[MACE-MPA-0 (machine-learned potential)] BiTe [R-3m] (remark: doubtful: it relaxed to a cell whose proportions differ from the given one's by over 8%): average volume per atom = 34 A^3/atom; vs experiment: BiTe (P-3m1): volume = 33.94 Å³/atom (diffraction)
[r2SCAN+rVV10] SiBr4 [P-43m]: average volume per atom = 34 A^3/atom; vs experiment: SiBr4 (P21/c): volume = 33.91 Å³/atom (147 K, diffraction)
[PET-MAD-S 1.6 (machine-learned potential)] Ge4SSeTe2 [Pm]: average volume per atom = 26 A^3/atom
[PBE+D3(BJ)] molybdenum rhenium sulfide MoReS4 [Cm]: average volume per atom = 17 A^3/atom
[GGA-PBE] IrAl3 intermetallic [P-6m2]: average volume per atom = 15 A^3/atom
[PET-OMat-S (machine-learned potential)] vanadium tantalum oxide VTaO4 [P-4m2]: average volume per atom = 10 A^3/atom
[GGA-PBEsol] scandium niobium germanide ScNbGe2 [Amm2]: average volume per atom = 17 A^3/atom
[GGA-PBEsol] Hf2SiN4 [R3m]: average volume per atom = 11 A^3/atom
[GGA-PBE] CdMgNF [P3m1]: average volume per atom = 16 A^3/atom
[GFN1-xTB (tight binding)] NbMoS3Se [P3m1], at 4.5 GPa: average volume per atom = 16 A^3/atom
[DFT-LDA] tantalum phosphide TaP [P-6m2]: average volume per atom = 15 A^3/atom
[SevenNet-0 (machine-learned potential)] platinum palladium silicide PtPdSi [F-43m]: average volume per atom = 16 A^3/atom
[rigid-ion Morse (force field)] magnesium zinc oxide Mg4Zn3O7 [Imm2], +3% biaxial strain parallel to (010): average volume per atom = 10 A^3/atom
[GGA-PBEsol] SiGe3 [Cm]: average volume per atom = 22 A^3/atom
[GGA-PBEsol] Pt3ZrSi3Ge [Pm], -2% biaxial strain parallel to (001): average volume per atom = 16 A^3/atom
[PET-OMAD-S+D3(BJ) (machine-learned potential)] luzonite-type In0.25Ga0.75As, -1.2% biaxial strain parallel to (001): average volume per atom = 23 A^3/atom
[MACE-MPA-0 (machine-learned potential)] indium sodium oxide InNaO [P4/mmm]: average volume per atom = 17 A^3/atom
[PBE+D3] ordered In0.25Ga0.75S [P3m1]: average volume per atom = 23 A^3/atom
[SevenNet-0 (machine-learned potential)] Cd2PbSeTe2 [Cm]: average volume per atom = 37 A^3/atom
[WC] Mg2CdZnO4 [P4/mmm]: average volume per atom = 11 A^3/atom
[SevenNet-l3i5+D3(BJ) (machine-learned potential)] lead tin oxide PbSnO2 [P4mm], uniaxial [001] strain of +2%: average volume per atom = 19 A^3/atom
[MEAM (force field)] Ti3Ni3Al2 intermetallic [Pm], uniaxial [001] strain of -2%: average volume per atom = 14 A^3/atom
[PET-MAD-S 1.6+D3(BJ) (machine-learned potential)] barium molybdenum sulfide BaMoS4 [I4_1/a], uniaxial [001] strain of -2%: average volume per atom = 28 A^3/atom
[PET-OMat-S (machine-learned potential)] ilmenite CdSnO3 [R-3]: average volume per atom = 14 A^3/atom